Calculated properties

ZrTi2S6 [P-31m] was studied in HSE06, where its calculated bandgap energy equals 1.15 eV.

Within HSE06, RbBrF4 [I4/mcm] is found to have a calculated bandgap energy of 5.15 eV.

CsCrCl3 (cesium chromium trichloride) [Pm-3m, no. 221] was studied in HSE06, where its calculated bandgap energy equals 0.00 eV.

Within HSE06, Cl2O4Zn5 [P-4m2, no. 115] is found to have a calculated bandgap energy of 2.62 eV.

Within HSE06, ScNbO4 (scandium niobate) [C2, no. 5] is found to have a calculated bandgap energy of 3.72 eV. Experimentally, ScNbO4 (monoclinic wolframite-type, P2/c) has a band gap of 4.8 eV (powder, UV-vis diffuse reflectance).

Within HSE06, Br9Na3Sb2 [C2, no. 5] is found to have a calculated bandgap energy of 1.78 eV.

CdI2-type tin(IV) selenide was studied in HSE06, where its calculated bandgap energy equals 1.30 eV. Measurements on it find a band gap of 1.21 eV (1T layered hexagonal (trigonal), 77.6 K, scanning tunneling spectroscopy).

Within DD-r2SCANH with spin-orbit coupling, copper aluminum selenide (CuAl5Se8) [F-43m, no. 216] is found to have a calculated bandgap energy of 1.90 eV.

Within HSE06, K8Li5Be7AlF30 [Pmm2] is found to have a calculated bandgap energy of 8.27 eV.

I2O5Sc2Sr3 [Cmcm, no. 63] was studied in r2SCAN+rVV10, where its calculated bandgap energy equals 4.41 eV.

Within HSE06, lithium niobium tungsten oxide (LiNbWO6) [R3, no. 146] is found to have a calculated bandgap energy of 4.43 eV.

Within r²SCAN, kappa-aluminum oxide is found to have a calculated bandgap energy of 5.99 eV. As measured, Al2O3 (phase not stated) has a band gap of 8.8 eV.